Simulation summary

GGA-PBE gives the (010) surface of SbPO4 in P21/m (18.2 Å film) (remark: doubtful: it includes the strain energy of another functional's geometry) a surface energy σ of 0.1 J m-2.
GGA-PBE gives the (11-20) facet of MAX-phase AlTi2N (6.0 Å slab) a density of states N(E) averaged over approximately EF ± 0.2 eV of 0.709 states/eV per atom.
PBE+D3(BJ) gives Sn4S7Se in Cm a formation energy per atom of -0.5 eV atom⁻¹.
HSE06+D3(BJ) predicts that a neutral Sn vacancy in SnSiO4 in Cmmm (24-atom cell) has a calculated largest Eg near the Fermi energy of 3.248 eV, a calculated energy of the lowest unoccupied state relative to the highest occupied state of 0.151 eV, a net magnetic moment of the simulation cell (spin only) of 1.999 μ_B and a maximum atom-resolved spin moment of 0.409 μ_B.
GGA-PBE gives monoclinic Si2COS in No. 9 an avg. distance from Si to its 2 NNs of 1.728 angstrom.
GGA-PBE gives the (001) facet of rock-salt ScSe (10.9 Å slab) an average nearest-neighbour interatomic distance of 2.710 angstrom, a separation of the film's two opposite outermost atomic planes of 8.925 angstrom and a minimum nearest-neighbour distance of 2.667 angstrom.
EAM (force field) gives the (11-20) facet of trigonal AgW2 in No. 164 (11.6 Å slab) a surface energy σ of 1.7 J m-2.
PBE0@PBE predicts that MgZn3O4 in Pm-3m has a calculated bandgap energy of 3.5 eV. In the lab, MgZn3O4 (alloy, P63mc) shows a band gap of 3.83 eV (film, optical absorption).
PBE+D3(BJ) predicts that monoclinic NbHfS4 in No. 10 has a cell volume per atom of 20 Å³ per atom.
GGA-PBE gives the (100) facet of tetragonal FeNaAs in No. 129 (5.9 Å slab) (remark: doubtful) a surface energy σ of 0.7 J m-2.
GGA-PBE gives neutral H at an interstitial site (H_i) in trigonal Zr2HfCN2 in No. 156 (24-atom host supercell) a density of states N(E) averaged over approximately EF ± 0.4 eV of 0.294 states/eV per atom.
PET-OMat-S (machine-learned potential) gives substitutional Co on the Pt site (CoPt) in orthorhombic PtSi in No. 62 (1 of 16 replaced) a substitution energy of 0.2 eV.
MACE-MPA-0 (machine-learned potential) predicts that substitutional Ti on the B site (TiB) in w-BN (1 of 24 replaced) has a substitution energy of 6.1 eV.
GGA-PBEsol predicts that a (001) film of LiTiO2 (about 8 Å thick, with Ni for the outermost Ti) has an E_vac − EF of 4.4 eV.
GGA-PBE predicts that a neutral vacancy on the Co sublattice (VCo) in spinel Co2ZnS4 (28-atom host supercell) has a mean radial displacement of the defect's first coordination shell (positive outward) of 0.071 angstrom and a maximum host-atom displacement of 0.144 angstrom.
rSCAN predicts that substitutional Ga on the Si site (GaSi) (site 2 of 2) in kyanite (Al2SiO5) in No. 2 (1 of 4 replaced) has a net magnetic moment of the simulation cell (spin only) of 1 μ_B and a maximum atom-resolved spin moment of 0.411 μ_B.
GGA-PBEsol predicts that fully lithiated graphite (LiC6) (ε_biaxial = -3%, strain plane (0001)) has a density of states N(E) averaged over approximately EF ± 0.4 eV of 0.163 states/eV per atom.
GGA-PBEsol predicts that the (001) facet of stranskiite (Zn2CuAs2O8) (18.8 Å slab) has a surface energy σ of 0.3 J m-2.
r²SCAN gives the (10-10) surface of wurtzite InN in P63mc (15.3 Å film) a conduction band minimum below the vacuum level of 4.9 eV. Measurements on InN (P63mc) find an electron affinity of 5.8 eV (approximate value).
r²SCAN predicts that the (110) facet of body-centered cubic Ra (14.3 Å slab) has an average nearest-neighbour interatomic distance of 4.509 angstrom, a separation of the film's two opposite outermost atomic planes of 11.04 angstrom and a minimum nearest-neighbour distance of 4.509 angstrom.
GGA-PBE predicts that a neutral Hf-on-Zr antisite (HfZr) in hexagonal ZrHf in No. 187 (supercell of 36 atoms, under zirconium-rich conditions) (remark: doubtful: it includes the strain energy of another functional's geometry) has a defect formation enthalpy ΔHf of 0.0 eV.
PET-OMAD-S (machine-learned potential) gives the (110) surface of Ag in Fm-3m (8.8 Å film) a surface energy σ of 1.2 J m-2. Experiment gives Ag (Fm-3m) a mean surface energy of 1.14 J/m² (crystal-vapour).
GGA-PBE predicts that monoclinic In3ScSi4O14 in No. 5 (remark: doubtful) has a hole effective mass (harmonic mean over directions) of 2.346 m_0.
GGA-PBEsol gives the (11-20) facet of hexagonal LiBC in No. 194 (6.9 Å slab) a calculated Eg (direct) of 1.031 eV.
r²SCAN predicts that orthorhombic ZrAl2O5 in No. 63 has a B0 of 171 GPa.
GGA-PBEsol predicts that trigonal GaInAs2 in No. 156 has an a of 4.142 angstrom, a c of 6.848 angstrom, a ρ_calc of 5.456 g cm⁻³, an average nearest-neighbour interatomic distance of 2.503 angstrom and a minimum nearest-neighbour distance of 2.457 angstrom.
PBE0@PBE predicts that a sheet of tetragonal Ag4BrClI2 in No. 107 (1L nanosheet) has a calculated bandgap energy of 3.7 eV.
GGA-PBEsol gives the (001) facet of orthorhombic HfO2 in No. 61 (10.1 Å slab) an E_vac − E_VBM of 7.2 eV.
HSE gives the (010) facet of orthorhombic AlScN2 in No. 59 (8.7 Å slab) a conduction band minimum below the vacuum level of 2.3 eV.
GGA-PBE gives a neutral vacancy on the Pd sublattice (VPd) in rhombohedral PdFe in No. 166 (32-atom host supercell) a mean radial displacement of the defect's first coordination shell (positive outward) of -0.050 angstrom and a maximum host-atom displacement of 0.057 angstrom.
GGA-PBE gives the (100) facet of orthorhombic Si5C in No. 44 (3.5 Å slab) a calculated bandgap energy of 0.9 eV.
GGA-PBEsol predicts that substitutional vanadium on the Ti site (site 1 of 2) in orthorhombic Ti3NbO8 in No. 65 (1 of 6 replaced) has an a of 6.548 angstrom, a b of 6.586 angstrom, a c of 5.917 angstrom, an average bond length at the dopant site (6 nearest neighbors) of 1.974 angstrom and an atomic volume change ΔΩ/Ω0 of -0.543 %.